With r2SCAN, we obtain for OsSi<sub>2</sub> (osmium disilicide) (space group Fm-3m, no. 225) an average volume per atom of 15.3 Å^3/atom.
Calculations on VAg (space group P4/nmm, no. 129) (at p = 16 GPa) with revTPSS yield an average volume per atom of 13.9 Å^3/atom.
Calculations on CsCl-type ScAg with PET-OMAD-S (machine-learned potential) yield an average volume per atom of 19.3 Å^3/atom. In the lab, it shows a volume of 19.86 Å³/atom (diffraction).
Calculations on Ir<sub>2</sub>Cu<sub>3</sub> (space group C2/m, no. 12) with PBEsol yield an average volume per atom of 12.7 Å^3/atom.
With LDA, we obtain for Cu<sub>2</sub>CaGeTe<sub>4</sub> (space group I-42m, no. 121) an average volume per atom of 29.1 Å^3/atom.
Calculations on ordered In<sub>0.5</sub>Ga<sub>0.5</sub>P<sub>0.5</sub>Sb<sub>0.5</sub> (space group Pmm2, no. 25) (+3% (100) biaxial strain) with PBEsol yield an average volume per atom of 27.9 Å^3/atom.
With HISS+SOC, we obtain for Ba<sub>3</sub>MoO<sub>6</sub> (space group C2/m, no. 12) an average volume per atom of 16.6 Å^3/atom.
Calculations on MnPd<sub>2</sub>Pt (space group P4/mmm, no. 123) with MS-B86bl yield an average volume per atom of 14.6 Å^3/atom.